{"formula": "potassium aluminum tetrafluoride (KAlF4)", "sg": "P4/mbm", "expt.": "volume 13.06 Å³/atom (diffraction)", "xc": "r²SCAN+rVV10", "atomic volume [Å^3/atom]": 12.7}
{"formula": "BiGa4In9P12", "sg": "R3", "xc": "r²SCAN", "calculated density [g cm⁻³]": 4.88, "signed distance to the hull of all other phases (positive above) [meV atom⁻¹]": 31, "E_coh [eV atom⁻¹]": 3.29}
{"formula": "MgMnMo3O8", "sg": "P6_3mc", "xc": "r²SCAN+U", "shear modulus μ [GPa]": 71, "E [GPa]": 187}
{"formula": "sarcopside-type nickel orthophosphate", "expt.": "volume 10.65 Å³/atom (diffraction)", "xc": "r²SCAN+U", "atomic volume [Å^3/atom]": 10.7}
{"formula": "Fe4Sb3Sn", "sg": "Amm2", "xc": "r²SCAN", "atomic volume [Å^3/atom]": 21.4}
{"formula": "scheelite lithium yttrium fluoride", "expt.": "volume 11.93 Å³/atom (diffraction)", "xc": "r²SCAN", "atomic volume [Å^3/atom]": 11.9}
{"formula": "LiPtRhO4", "sg": "P4122", "case": "N on O's site", "xc": "the study of a defect (r²SCAN, against HSE06's band edges)", "defect formation energy E_f (E_F at midgap, most favorable chemical potentials) [eV]": 2.81}
{"formula": "TiAl3-type Ni3Ta (1 1 1) surface", "case": "spin polarisation off", "xc": "r²SCAN", "surface energy σ [J/m2]": 2.84}
{"formula": "Ba2La5As2Se3S2", "sg": "I4/mmm", "xc": "PBEsol", "shear modulus μ [GPa]": 36, "E [GPa]": 91}
{"formula": "AgMg3O12P3Pd (0 1 0) surface", "sg": "C2/c", "xc": "the study of adsorption in HSE06+D4 (starting from r²SCAN+rVV10's structures)", "HSE06-D4 adsorption energy of CO [eV]": -0.43}
{"formula": "Ta5Re2Pt2", "sg": "I4/mmm", "xc": "r²SCAN", "shear modulus μ [GPa]": 119, "E [GPa]": 309}
{"formula": "Al4Gd3N7O4Si2", "sg": "P4bm", "xc": "PBEsol, at the ground state's structure", "estimated energy separation from the Ce³⁺ 5d state to the conduction band minimum [eV]": 0.52}
{"formula": "AlNiO2 (1 0 -1) surface", "sg": "C2/m", "xc": "r²SCAN", "surface energy σ [J/m2]": 1.10}
{"formula": "CdIn2GeN4", "sg": "Pmn21", "xc": "the study of doping limits (r²SCAN+rVV10, against HSE06's band edges)", "p-type Fermi-level pinning energy above the valence-band maximum [eV]": 2.25, "n-type doping limit below the conduction band minimum [eV]": -1.70}
{"formula": "3R-TaSe2", "sg": "R3m", "xc": "r²SCAN+D4", "shear modulus μ [GPa]": 27, "E [GPa]": 67}
{"formula": "MgBeGeO4", "sg": "Pnma", "case": "(111) surface", "xc": "r²SCAN", "surface energy σ [J/m2]": 1.57}